Simulation summary

We ran HSE on Mg6IrCu2 (P-3m1) and found that its formation energy is -0.11 eV/atom. When Ti4Ir3PtGe4 (P-43m) is calculated with r²SCAN, the longitudinal speed of sound in a polycrystal is 4.907 km/s, the transverse speed of sound in a polycrystal is 2.232 km/s and the elastic Debye temperature is 289.0 K. When HfIn3 (Fmmm) is calculated with GGA-PBEsol, the density of states within about 0.4 eV of the Fermi level is 0.360 states/eV per atom and the highest zone-centre vibration of the computed cell is 169.5 cm⁻¹. When Mg5CdZn4Sn2 (I4/mmm) (+2.4% (001) biaxial strain) is calculated with HSE, the volume is 20.6 Å³/atom. As measured, SrHfO3 (Pnma) has a band gap of 6.1 eV (film, spectroscopic ellipsometry). When tetragonal SrHfO3 (I4/mcm) (+2% biaxial strain in the (001) plane) is calculated with optB88-vdW, the calculated smallest direct gap is 4.092 eV. When GaAl2BP4 (P3m1) (+0.5% biaxial strain in the (0001) plane) is calculated with r²SCAN, the energy relative to the unstrained cell is 0.590 meV/atom and the mean in-plane stress, positive in tension is 1.063 GPa. When Mg2TaN3 (Cmc21) is calculated with HSE06+BSE, the refractive index at 589 nm with excitons is 2.436. When ordered GaTe0.5S0.5 (P63mc) (+2.4% (0001) biaxial strain) is calculated with r2SCAN+D3(BJ), the lowest optical phonon at the zone centre (negative if imaginary) is 18.17 cm⁻¹. We ran GGA-PBEsol on SrAu5Zn (I-4m2) and found that its resistivity at 300 K is 24.5 μΩ cm. We ran GGA-PBEsol on ZnGa2GeN4 (I-42m) (remark: without LO-TO splitting) and found that its highest zone-center phonon is 713 cm-1. We ran r²SCAN on Cu3Al (Pmm2) and found that its electron-phonon coupling constant λ is 0.229 and its electrons' mean free path at 300 K is 20.19 nm. We ran r²SCAN on Mg3Zn3S2Te3Se (Cm) (uniaxially strained by -1% along [010]) and found that its longest distance from Mg to its first shell of neighbours is 2.787 Å and its mean transverse strain is 0.303 %. We ran HISS on SrCaMgAs2 (Cmc21) and found that its calculated band gap is 1.94 eV. We ran r²SCAN on K3WO3F3 (R3) (remark: without LO-TO splitting) and found that its highest zone-center phonon is 923 cm-1. When Hf3ZrGe4Sb4 (I4mm) (at 2 GPa) is calculated with HISS, the calculated band gap is 0.00 eV. In the lab, Co3N (hexagonal close-packed) shows a density of 7.92 g/cm³. We ran r²SCAN on Co3N (P6322) and found that its density is 8.324 g/cm³, its mean distance to the nearest neighbour is 1.868 Å, its lattice constant a is 4.534 Å, its lattice constant c is 4.277 Å and its mean distance from the Co site to its 2 nearest neighbours is 1.868 Å.